DFT results

Within DFT (PBEsol), the (11-20) surface of GaBAsSb in R3m (5.8 Å film) is found to have a surface energy σ of 0.9 J m⁻².
The (10-10) surface of Ga3AlIn2N6 in P31m (4.9 Å film) was studied in HSE06@PBE, where its ionization potential equals 6.0 eV.
As measured, bulk MgSiO3 (enstatite, Pbca) has a band gap of 8.8 eV (300 K, normal-incidence specular reflectance). Within HSE06@PBE, the (0001) surface of akimotoite (MgSiO3) in R-3 (9.1 Å film) is found to have a calculated smallest valence-to-conduction band gap at the same k-point of 5.690 eV.
The (100) surface of CeCu2Ge2 in I4/mmm (6.2 Å film) was studied in DFT (PBEsol), where its density of electronic states g(E) within roughly 0.2 eV on either side of the Fermi level equals 1.941 states/eV per atom, its spin polarization near the Fermi level equals 67.41 % and its highest spin moment of any atom equals 0.860 μB.
Within DFT (PBE), V3Nb2TaN6 in #38 is found to have a density of electronic states g(E) within roughly 0.4 eV on either side of the Fermi level of 0.308 states/eV per atom.
As measured, MoS2 (P63/mmc) has an electron affinity of 4 eV. An atomically thin sheet of 3R-molybdenum disulphide in #160 (3 layers) was studied in DFT-LDA (remark: doubtful), where its electron affinity (EA) equals 4.6 eV.
YCoO3 in R-3c was studied in DFT (PBEsol), where its formation energy from the elements equals -2.4 eV/atom.
A15 RhNb3 was studied in DFT-LDA, where its density of electronic states g(E) within roughly 0.4 eV on either side of the Fermi level equals 0.919 states/eV per atom.
Within DFT (PBE), a (001)-oriented ordered Ge0.5Si0.5O2 surface in #14 (9.4 Å film) is found to have a surface energy σ of 1.4 J m⁻².
Within PBE+D3(BJ), an atomically thin sheet of Pt2SnSSe5 in #8 (1 layer) is found to have a calculated band-gap energy of 0.9 eV.
Within DFT (PBEsol), MgCd5S6 in P31m is found to have a maximum zone-centre phonon frequency ω_max of the modelled cell of 334.6 cm⁻¹ and a mixing energy relative to CdS and MgS in the P63mc structure of 0.913 meV/atom.
a (100)-oriented GeTiO4 surface in #113 (9.1 Å film) was studied in DFT (PBE), where its electron affinity (EA) equals 5.8 eV.
Neutral V_Si (site 2 of 3) in Ge2Si5C in #25 (32-atom cell, from the pure elements) was studied in DFT (PBEsol), where its energy of formation equals 1.8 eV.
In experiments on Mg3Bi2 (P-3m1), the formation enthalpy is -36.5 kcal/mol, or -0.317 eV/atom. Within DFT (PBEsol), α-Mg3Bi2 in P-3m1 is found to have a formation energy from the elements of -0.2 eV/atom.
a (110)-oriented B2 iron rhodium surface in #221 (8.4 Å film) was studied in DFT (PBEsol), where its net spin moment equals 2.1 μ_B/atom.
Within DFT (PBE), Mg5Zn3O8 in P-1 is found to have a lattice parameter a of 3.030 Å, a unit-cell parameter b of 6.765 Å and a cell parameter along the c axis of 8.016 Å.
a (11-20)-oriented GeSi2 surface in #164 (7.8 Å film, hydrogen-capped) was studied in HSE06@PBE, where its calculated band-gap energy equals 1.8 eV.
Within HSE06@PBE, a (0001)-oriented GaInO3 surface in #148 (9.3 Å film) is found to have an ionization potential of 7.5 eV.
Experimentally, bulk RuSi (P213) has a band gap of 0.26 eV (electrical transport). a (110)-oriented CsCl-type ruthenium monosilicide surface (10.4 Å film) was studied in DFT (PBE), where its calculated band-gap energy equals 0.0 eV.
Within optB88-vdW, a neutral S vacancy (site 3 of 5) in Pt3SeS5 in P3m1 (36-atom cell, from the pure elements) (remark: doubtful: it includes the strain energy of another functional's geometry) is found to have an energy of formation of 1.9 eV.
The (001) face of baddeleyite (zirconium dioxide) (7.8 Å film) was studied in DFT (PBEsol), where its ionization potential equals 7.2 eV.
a (110)-oriented ordered PtCd0.5Zn0.5 surface in #123 (4.1 Å film) was studied in DFT-LDA, where its density of electronic states g(E) within roughly 0.2 eV on either side of the Fermi level equals 0.340 states/eV per atom.
Within rev-vdW-DF2, TaWTe4 in P-6m2 is found to have a density of electronic states g(E) within roughly 0.4 eV on either side of the Fermi level of 0.450 states/eV per atom.
In the lab, bulk PtBi (B8_1, P63/mmc) shows a band gap of 0 eV (a metal, no gap). Within DFT (PBE), the (11-20) surface of NiAs-type PtBi in P63/mmc (4.4 Å film) is found to have a calculated band-gap energy of 0.0 eV.